Calculated properties

With GW (G0W0@PBEsol), we obtain for SiZrO4 (P-4m2) (at 3 GPa) a computed minimum direct band gap of 3.880 eV. With PBEsol, we obtain for GeSi4C5 (P3m1) (+1% biaxial strain in the (0001) plane) an out-of-plane strain normal to (0001) of -0.210 %. With PET-OMat-S+D3(BJ) (machine-learned potential), we obtain for Zn₃HgS₃Se (P3m1) a K0 of 66 GPa. Calculations on VWSe₄ (Cmmm) with PBE yield a heat of formation of -0.31 eV atom⁻¹. Calculations on Zr4S7Se (R3m) with SevenNet-l3i5 (machine-learned potential) yield a modulus of rigidity (Hill average) of 21.57 GPa, a Young's modulus (Voigt–Reuss–Hill average) of 54.54 GPa, an elastic constant C11 of 67.73 GPa, an elastic constant C12 of 23.19 GPa, an elastic constant C13 of 21.96 GPa and an elastic constant C33 of 77.46 GPa. Calculations on PtSrSb (P6̄m2) (biaxially strained by +0.75% in the (0001) plane) with PBEsol yield a lowest q = 0 optical phonon frequency ν_opt (minus sign if imaginary) of 77.08 cm-1. With LDA, we obtain for VMn2Si (Fm-3m) (remark: doubtful) a volume per atom of 10.7 Å³/atom. Measurements on CaTiO3 (orthorhombic perovskite, Pnma) find a band gap of 3.5 eV. Calculations on calcium titanium trioxide (P4mm) with HSEsol yield a computed bandgap of 3.92 eV. With PBE+D3(BJ), we obtain for MoW₂TaSe₈ (P6̄m2) a density of 8.745 g/cm^3, an average nearest-neighbor distance of 2.549 Å, a unit-cell edge length a of 3.317 Å, a unit-cell edge length c of 25.43 Å and an average of the 6 shortest interatomic distances from the Ta site of 2.574 Å. With PET-OMat-S (machine-learned potential), we obtain for AgSb3 (Pm-3m) an elastic constant C11 of 62.41 GPa, an elastic constant C12 of 57.98 GPa and an elastic constant C44 of -2.08 GPa. In the lab, SiO2 (P6222) shows a volume of 13.23 Å³/atom (diffraction). With PBE, we obtain for high quartz (silicon(IV) oxide) a volume per atom of 14.0 Å³/atom. In experiments on Co3O4 (Fd-3m), the ordered moment is 3.26 μB (spinel, powder, for Co, 4.2 K, neutron diffraction). Calculations on Co3O4 (Fd-3m) with PBEsol (remark: not the ground state) yield a largest local spin magnetic moment μ_spin of 2.159 μ_B. Calculations on BiHfSrKO₆ (F4̄3m) (biaxially strained by -0.75% in the (111) plane) with PET-OMat-S+D3(BJ) (machine-learned potential) yield a strain energy Es of 1.248 meV atom⁻¹ and a mean in-plane stress (negative in compression) of -1.882 GPa. With revPBE, we obtain for Ni₂CoSi₆ (I4/mmm) a volume per atom of 13.3 Å³/atom. Calculations on CrCoBr4 (Cmmm) (at 2 GPa) with PBEsol yield a unit-cell edge length a of 8.215 Å, a b of 8.418 Å, a unit-cell edge length c of 3.757 Å, a density of 5.505 g/cm^3, an average nearest-neighbor distance of 2.496 Å and a minimum first-shell distance around Co of 2.482 Å. Calculations on NbRuO₄ (Cmmm) (biaxially strained by +1% in the (001) plane) with PBEsol yield a computed bandgap of 0.00 eV. Calculations on SnGeSb₄Se₈ (Cm) (+1.5% [100] uniaxial strain, lateral dimensions fixed) with PBE yield a strain energy Es of 0.697 meV atom⁻¹ and a tension-positive uniaxial stress of 0.526 GPa. With SevenNet-0+D3(BJ) (machine-learned potential), we obtain for NbPb₂AlO₆ (I4mm) (Amm2 configuration, 100% heteroatomic pairs) a heat of formation of -2.19 eV atom⁻¹. With PBE, we obtain for a sheet of PtTe2 (+2.25% uniaxial strain along a shortest lattice vector) a CBM depth below vacuum of 4.09 eV. Calculations on Li2CaSiO4 (P3121) (+2.4% uniaxial strain along [0001], other dimensions held) with rigid-ion Morse (force field) yield a strain energy Es of 3.652 meV atom⁻¹ and a tension-positive uniaxial stress of 4.319 GPa. Calculations on PtPdSeTe (Pmm2) with SevenNet-0 (machine-learned potential) yield a volume per atom of 24.4 Å³/atom. Calculations on WLa₂S₆ (R3̄) with optB88-vdW yield a K0 of 61 GPa. With optB88-vdW, we obtain for PtZrS₄ (C2/m) a computed bandgap of 0.34 eV. With PET-MAD-S 1.6+D3(BJ) (machine-learned potential), we obtain for MgCaF₄ (Cmc2₁) a relative total energy (Pmn21 phase taken as zero) of -59.71 meV atom⁻¹.